First-principles data

At the r2SCAN meta-GGA level, byströmite (magnesium antimonate) shows a K0 of 187 GPa.

According to a learned potential, on a structure that the potential relaxed and DFT didn't, Cs2In2OTeS2 (C2/c) has a volume after relaxation with a machine-learning interatomic potential instead of DFT of 32.27 A^3/atom, a ΔEf with both energy and relaxation from an ML potential instead of DFT of -1.210 eV atom⁻¹ and a MLIP energy above competing phases (MLIP-relaxed structure, no DFT relaxation) of 106 meV/atom.

At the r2SCAN meta-GGA level, the (110) surface plane of tetragonal Hf5BN4 (I4/m, #87) shows a WF of 2.34 eV.

At the r2SCAN meta-GGA level, the (11-21) surface plane of hexagonal Rh3AlBi2 (P6_3/mcm, #193) shows a surface energy of 0.82 J/m2.

According to r2SCAN, at 300 K with vibrations, cubic Laves phase YCo2 (Fd-3m) has a mean atomic volume at T = 300 K (r²SCAN, lattice vibrations included) of 15.67 A^3/atom. In the lab, it shows a volume of 15.65 Å³/atom (diffraction).

According to r2SCANh, tetragonal BaLa2ZnTe5 (I4/mcm, #140) has a computed band-gap energy of 1.00 eV.

At the r2SCAN, of the electrons alone, at long wavelengths level, alpha-lithium aluminum oxide (R-3m, #166) shows a n_max − n_min of 0.048 and a refractive index of 1.705. Experimentally, LiAlO2 (orthorhombic, Pna21) has a refractive index of 1.615 (at 589 nm, greatest principal value).

At the r2SCAN meta-GGA level, cubic BeAlB3O7 (P-43m, #215) shows a K0 of 208 GPa.

According to DD-r2SCANH with spin-orbit coupling, rhombohedral CsRu(CN)3 (R3m, #160) has a bandgap difference (lowest direct − fundamental, DD-r2SCANH) of 0.00 eV.

At the r2SCAN meta-GGA level, rhombohedral VW6O12 (R3, #146) shows a maximum local moment m_max of 1.83 Bohr magnetons, a saturation magnetization of 0.14 T and a FM stabilisation energy against the most favourable competing order of 1 meV per magnetic atom.

According to r2SCAN+rVV10, the (001) surface plane of tetragonal Ba4PdP2 (I-42d, #122) has a surface energy of 0.75 J/m2.

According to HSEsol, monoclinic CdInAlSiP4 (Pc, #7) has a V/N of 21.6 A^3/atom.

At the r2SCAN+rVV10 level, the (011) surface plane of orthorhombic Cs2(NO3)Br (Pnma, #62) shows an ionization potential (IP) of 5.73 eV.

According to r2SCAN meta-GGA, monoclinic NaSrCdAlS4 (Pc, #7) has a computed Eg (direct) of 3.34 eV.

According to rev-vdW-DF2, orthorhombic SrWON2 (Pna2_1, #33) has an enthalpy of formation of -1.57 eV atom⁻¹.

At the Boltzmann equation in r2SCAN level, tetragonal GaP3N6 (I-42d, #122) shows a r2SCAN BTE coherent share of κ_lat at 300 K of 1.21 %, a ratio of largest to smallest principal lattice thermal conductivity at 300 K from the phonon Boltzmann equation at the r²SCAN level of 1.12, a lowest directional κL at 300 K (r2SCAN) of 34.7 W m⁻¹ K⁻¹, a mean ratio of phonon line width to phonon frequency at 300 K (DFT-BTE, r2SCAN) of 0.45 % and a lattice thermal conductivity (κxx + κyy + κzz)/3 at 300 K (r2SCAN, BTE) of 37.45 W m⁻¹ K⁻¹.